Simulation summary

According to DFT (PBEsol), ordered ZnSe0.5S0.5 (space group P-4m2) (superlattice, 3/3 stacking) (remark: doubtful) has a mean lattice thermal conductivity at 300 K of 14.28 W/(m K).
According to DFT-LDA, RhLaGe (space group P-6m2) (at the lattice parameters of LaNiGe) has a density of states within about 0.2 eV of the Fermi level of 0.891 states/eV per atom and a mean Fermi velocity of 3.451 10⁵ m/s.
According to r²SCAN+rVV10, 2H-VSe2 (space group P63/mmc) has a volume of 20.6 Å³ per atom.
According to GW (G0W0 from r²SCAN), Zn2HgSSe2 (space group Imm2) has a calculated band gap of 1.32 eV.
According to r²SCAN+rVV10, Sc6Lu2InS3 (space group C2/m) has a density of states within about 0.4 eV of the Fermi level of 0.942 states/eV per atom.
According to DFT (PBEsol), ordered AlP0.4As0.2Sb0.4 (space group I-4m2) has a bulk modulus of 69 GPa.
As measured, unstrained MgTe (F-43m) has a band gap of 3.6 eV. According to DFT-LDA, MgTe (space group F-43m) (+2.4% biaxial strain in the (001) plane, other dimensions held) has a calculated smallest direct gap of 2.147 eV.
According to DFT (PBEsol), MgHfPt2 (space group Fm-3m) has a bulk modulus of 173 GPa.
At the MACE-MPA-0 (machine-learned potential) level, V4Fe (space group I4/m) (at 6 GPa) shows a lowest optical phonon at the zone centre (negative if imaginary) of 195.6 cm⁻¹.
At the DFT (PBEsol) level, Pd5FeCo2 (space group I4/mmm) shows a volume of 13.4 Å³ per atom.
According to PET-OMat-S (machine-learned potential), ZnHg2SeTe2 (space group Imm2) (under 4.5 GPa) (remark: without LO-TO splitting) has a top optical phonon of 198 cm⁻¹.
According to DFT-LDA, B4PAsSb2 (space group I-42m) has a hole mass (harmonic mean over directions) of 0.240 m_e.
According to rVV10, NOBrF4 (space group I4cm) (under 3 GPa) has a lowest optical phonon at the zone centre (negative if imaginary) of 75.52 cm⁻¹.
At the DFT (PBEsol) level, GaCdAsS (space group R3m) shows an elastic constant C13 of 39.97 GPa, an elastic constant C33 of 127.6 GPa, an elastic constant C44 of 24.62 GPa, a Poisson's ratio (Hill average) of 0.306, a longitudinal speed of sound in a polycrystal of 4.535 km/s and a transverse speed of sound in a polycrystal of 2.398 km/s.
When GaP (F-43m) is measured, the volume is 20.24 Å³/atom (diffraction). According to r2SCAN meta-GGA, rock salt GaP (space group Fm-3m) has a volume of 16.8 Å³ per atom.
According to DFT (PBEsol), TaTiCN (space group Pmm2) has an energy of formation of -0.79 eV per atom.